Q: What does r2SCAN+U give for rhombohedral SrCa₂V₂O₈ [R-3]?
A: The lattice thermal conductivity along the a axis at room temperature from the Boltzmann transport equation with r2SCAN+U is 1.59 W m-1 K-1, the b-axis lattice thermal conductivity κ_l at room temperature from Boltzmann transport theory at the r²SCAN+U level is 1.59 W m-1 K-1, the r²SCAN+U Boltzmann transport lattice thermal conductivity κ_lat along [001] at room temperature is 2.19 W m-1 K-1, the phonon thermal conductivity κ_ph in the direction where it is highest, from the Boltzmann equation with r2SCAN+U at room temperature is 2.19 W m-1 K-1, the phonon mean free path at 50% cumulative lattice thermal conductivity at room temperature (BTE, r2SCAN+U) is 2.8 nm and the orientation-averaged κ_ph at room temperature with all elements monoisotopic (Boltzmann transport, r2SCAN with a Hubbard U correction) is 1.79 W m-1 K-1.

Task: estimate the r2SCAN+U result for wolframite nickel tungsten oxide (remark: without scattering by spins).
Answer: lattice thermal conductivity along the a axis at room temperature from the Boltzmann transport equation with r2SCAN+U 8.42 W m-1 K-1, b-axis lattice thermal conductivity κ_l at room temperature from Boltzmann transport theory at the r²SCAN+U level 6.89 W m-1 K-1, r²SCAN+U Boltzmann transport lattice thermal conductivity κ_lat along [001] at room temperature 12.35 W m-1 K-1, phonon thermal conductivity κ_ph in the direction where it is highest, from the Boltzmann equation with r2SCAN+U at room temperature 12.35 W m-1 K-1 and orientation-averaged κ_ph at room temperature with all elements monoisotopic (Boltzmann transport, r2SCAN with a Hubbard U correction) 9.30 W m-1 K-1

Q: What does r2SCAN+U give for monoclinic cobaltous iodate [P2₁] (remark: without scattering by spins)?
A: The lattice thermal conductivity along the a axis at room temperature from the Boltzmann transport equation with r2SCAN+U is 2.69 W m-1 K-1, the b-axis lattice thermal conductivity κ_l at room temperature from Boltzmann transport theory at the r²SCAN+U level is 1.53 W m-1 K-1, the r²SCAN+U Boltzmann transport lattice thermal conductivity κ_lat along [001] at room temperature is 2.50 W m-1 K-1, the phonon thermal conductivity κ_ph in the direction where it is highest, from the Boltzmann equation with r2SCAN+U at room temperature is 2.69 W m-1 K-1 and the orientation-averaged κ_ph at room temperature with all elements monoisotopic (Boltzmann transport, r2SCAN with a Hubbard U correction) is 2.24 W m-1 K-1.

Task: estimate the r2SCAN+U result for orthorhombic manganese orthotitanate [Pnma] (remark: without scattering by spins).
Answer: lattice thermal conductivity along the a axis at room temperature from the Boltzmann transport equation with r2SCAN+U 1.37 W m-1 K-1, b-axis lattice thermal conductivity κ_l at room temperature from Boltzmann transport theory at the r²SCAN+U level 2.71 W m-1 K-1, r²SCAN+U Boltzmann transport lattice thermal conductivity κ_lat along [001] at room temperature 2.61 W m-1 K-1, phonon thermal conductivity κ_ph in the direction where it is highest, from the Boltzmann equation with r2SCAN+U at room temperature 2.71 W m-1 K-1 and orientation-averaged κ_ph at room temperature with all elements monoisotopic (Boltzmann transport, r2SCAN with a Hubbard U correction) 2.24 W m-1 K-1

Task: estimate the r2SCAN+U result for monoclinic Ni₂Ge₃O₈ [C2/m] (remark: without scattering by spins).
Answer: lattice thermal conductivity along the a axis at room temperature from the Boltzmann transport equation with r2SCAN+U 13.69 W m-1 K-1, b-axis lattice thermal conductivity κ_l at room temperature from Boltzmann transport theory at the r²SCAN+U level 18.98 W m-1 K-1, r²SCAN+U Boltzmann transport lattice thermal conductivity κ_lat along [001] at room temperature 22.58 W m-1 K-1, phonon thermal conductivity κ_ph in the direction where it is highest, from the Boltzmann equation with r2SCAN+U at room temperature 22.96 W m-1 K-1 and orientation-averaged κ_ph at room temperature with all elements monoisotopic (Boltzmann transport, r2SCAN with a Hubbard U correction) 18.91 W m-1 K-1

Q: What does r2SCAN+U give for wolframite-type MgWO4 [P2/c]?
A: The lattice thermal conductivity along the a axis at room temperature from the Boltzmann transport equation with r2SCAN+U is 7.21 W m-1 K-1, the b-axis lattice thermal conductivity κ_l at room temperature from Boltzmann transport theory at the r²SCAN+U level is 5.56 W m-1 K-1, the r²SCAN+U Boltzmann transport lattice thermal conductivity κ_lat along [001] at room temperature is 10.46 W m-1 K-1, the phonon thermal conductivity κ_ph in the direction where it is highest, from the Boltzmann equation with r2SCAN+U at room temperature is 10.55 W m-1 K-1, the phonon mean free path at 50% cumulative lattice thermal conductivity at room temperature (BTE, r2SCAN+U) is 31.5 nm and the orientation-averaged κ_ph at room temperature with all elements monoisotopic (Boltzmann transport, r2SCAN with a Hubbard U correction) is 7.82 W m-1 K-1.

Q: What does r2SCAN+U give for orthorhombic RaCu(AsO₄)F [P2₁2₁2₁] (remark: without scattering by spins)?
A: The lattice thermal conductivity along the a axis at room temperature from the Boltzmann transport equation with r2SCAN+U is 1.16 W m-1 K-1, the b-axis lattice thermal conductivity κ_l at room temperature from Boltzmann transport theory at the r²SCAN+U level is 1.61 W m-1 K-1, the r²SCAN+U Boltzmann transport lattice thermal conductivity κ_lat along [001] at room temperature is 1.64 W m-1 K-1, the phonon thermal conductivity κ_ph in the direction where it is highest, from the Boltzmann equation with r2SCAN+U at room temperature is 1.64 W m-1 K-1 and the orientation-averaged κ_ph at room temperature with all elements monoisotopic (Boltzmann transport, r2SCAN with a Hubbard U correction) is 1.48 W m-1 K-1.

Task: estimate the r2SCAN+U result for gamma-copper divanadate (remark: without scattering by spins).
Answer: lattice thermal conductivity along the a axis at room temperature from the Boltzmann transport equation with r2SCAN+U 3.17 W m-1 K-1, b-axis lattice thermal conductivity κ_l at room temperature from Boltzmann transport theory at the r²SCAN+U level 2.20 W m-1 K-1, r²SCAN+U Boltzmann transport lattice thermal conductivity κ_lat along [001] at room temperature 2.59 W m-1 K-1, phonon thermal conductivity κ_ph in the direction where it is highest, from the Boltzmann equation with r2SCAN+U at room temperature 3.68 W m-1 K-1 and orientation-averaged κ_ph at room temperature with all elements monoisotopic (Boltzmann transport, r2SCAN with a Hubbard U correction) 2.74 W m-1 K-1

Q: What does r2SCAN+U give for rhombohedral Hg₂NiTeO₆ [R-3] (remark: without scattering by spins)?
A: The lattice thermal conductivity along the a axis at room temperature from the Boltzmann transport equation with r2SCAN+U is 3.22 W m-1 K-1, the b-axis lattice thermal conductivity κ_l at room temperature from Boltzmann transport theory at the r²SCAN+U level is 3.22 W m-1 K-1, the r²SCAN+U Boltzmann transport lattice thermal conductivity κ_lat along [001] at room temperature is 2.94 W m-1 K-1, the phonon thermal conductivity κ_ph in the direction where it is highest, from the Boltzmann equation with r2SCAN+U at room temperature is 3.22 W m-1 K-1 and the orientation-averaged κ_ph at room temperature with all elements monoisotopic (Boltzmann transport, r2SCAN with a Hubbard U correction) is 3.15 W m-1 K-1.

Task: estimate the r2SCAN+U result for tetragonal CeCdV₂O₈ [I-4m2].
Answer: lattice thermal conductivity along the a axis at room temperature from the Boltzmann transport equation with r2SCAN+U 2.76 W m-1 K-1, b-axis lattice thermal conductivity κ_l at room temperature from Boltzmann transport theory at the r²SCAN+U level 2.76 W m-1 K-1, r²SCAN+U Boltzmann transport lattice thermal conductivity κ_lat along [001] at room temperature 2.88 W m-1 K-1, phonon thermal conductivity κ_ph in the direction where it is highest, from the Boltzmann equation with r2SCAN+U at room temperature 2.88 W m-1 K-1, phonon mean free path at 50% cumulative lattice thermal conductivity at room temperature (BTE, r2SCAN+U) 9.9 nm and orientation-averaged κ_ph at room temperature with all elements monoisotopic (Boltzmann transport, r2SCAN with a Hubbard U correction) 2.81 W m-1 K-1

Q: What does r2SCAN+U give for delafossite copper(I) chromite (remark: without scattering by spins)?
A: The lattice thermal conductivity along the a axis at room temperature from the Boltzmann transport equation with r2SCAN+U is 63.59 W m-1 K-1, the b-axis lattice thermal conductivity κ_l at room temperature from Boltzmann transport theory at the r²SCAN+U level is 63.59 W m-1 K-1, the r²SCAN+U Boltzmann transport lattice thermal conductivity κ_lat along [001] at room temperature is 73.57 W m-1 K-1, the phonon thermal conductivity κ_ph in the direction where it is highest, from the Boltzmann equation with r2SCAN+U at room temperature is 73.57 W m-1 K-1 and the orientation-averaged κ_ph at room temperature with all elements monoisotopic (Boltzmann transport, r2SCAN with a Hubbard U correction) is 69.04 W m-1 K-1.
Experiment gives it a thermal conductivity of 5.5 W/(m K) (polycrystal, 300 K).

Task: estimate the r2SCAN+U result for NaGaW2O8 [P2/c].
Answer: lattice thermal conductivity along the a axis at room temperature from the Boltzmann transport equation with r2SCAN+U 1.92 W m-1 K-1, b-axis lattice thermal conductivity κ_l at room temperature from Boltzmann transport theory at the r²SCAN+U level 2.74 W m-1 K-1, r²SCAN+U Boltzmann transport lattice thermal conductivity κ_lat along [001] at room temperature 5.78 W m-1 K-1, phonon thermal conductivity κ_ph in the direction where it is highest, from the Boltzmann equation with r2SCAN+U at room temperature 5.78 W m-1 K-1, phonon mean free path at 50% cumulative lattice thermal conductivity at room temperature (BTE, r2SCAN+U) 19.7 nm and orientation-averaged κ_ph at room temperature with all elements monoisotopic (Boltzmann transport, r2SCAN with a Hubbard U correction) 3.49 W m-1 K-1